Calculated properties

Formula  Symmetry  Case  Method  Result  experiment
L10 FePt  -  -  MEAM (force field)  volume 13.3 Å³/atom  volume = 13.70 Å³/atom (diffraction)
Br2 Cl1 I3 Rb2 Zr1  Cm  under uniaxial strain of +1% in the [001] direction  PBEsol  volume 37.3 Å³/atom  -
Cu2Sc2SeSTe2  C2  -  HSE06  calculated smallest direct gap 1.006 eV; hole mass (harmonic mean over directions) 0.315 m_e  -
In1 La1 O1 Y2  P4/mmm  in the Y₂ScInO lattice  PBEsol  resistivity times mean free path, ρλ (along c) 18.03 10⁻¹⁶ Ω m²  -
Ca3 Ge2 Mg3 O2  Fmm2  -  r2SCAN  mean distance from Mg to its 2 nearest neighbours 2.210 Å  -
Cd1 La1 Y4  P4/mmm  -  SevenNet-0 (machine-learned potential)  lowest optical phonon at the zone centre (negative if imaginary) 26.13 cm⁻¹  -
PdSe6Br2  P-1  -  optB88-vdW  formation energy -0.21 eV/atom  -
RbCdInI6  P312  -  PBEsol  lowest optical phonon at the zone centre (negative if imaginary) 25.28 cm⁻¹; mean electronic relative permittivity 4.101; long-wavelength refractive index (mean over directions) 2.025  -